* double perovskite LiBa2ReO6: vdW-DF-cx mean atomic volume 13.3 A^3/atom
* FeB-type TiSi [Pnma], +0.8% biaxial strain in the (100) plane: DFT (r2SCAN) (remark: without LO-TO splitting) maximum zone-center phonon frequency (no LO-TO splitting) 456 cm-1
* monoclinic ordered La3As1.5P0.5 [Cm]: DFT (PBEsol) ΔEf -1.16 eV atom⁻¹
* RbKS5 [Cm], at 1.5 GPa: HISS calculated direct band gap 2.921 eV
* hexagonal Au-Ga compound AuGa [P63/mmc]: DFT (PBEsol) mean atomic volume 18.4 A^3/atom [experiment: AuGa (Pnma): volume 17.14 Å³/atom (diffraction)]
* orthorhombic In3Al2P3As2 [Imm2]: MACE-MPA-0 (machine-learned potential) lowest zone-center optical phonon frequency (negative if imaginary) 54.26 cm-1
* trigonal In3Ga3Sb5As [P3m1]: hybrid DFT (HSE06) (remark: doubtful: it includes the strain energy of another functional's geometry) ΔEf -0.24 eV atom⁻¹
* monoclinic HgZn3S2Se2 [Pm]: Stillinger-Weber (force field) (remark: without LO-TO splitting) maximum zone-center phonon frequency (no LO-TO splitting) 435 cm-1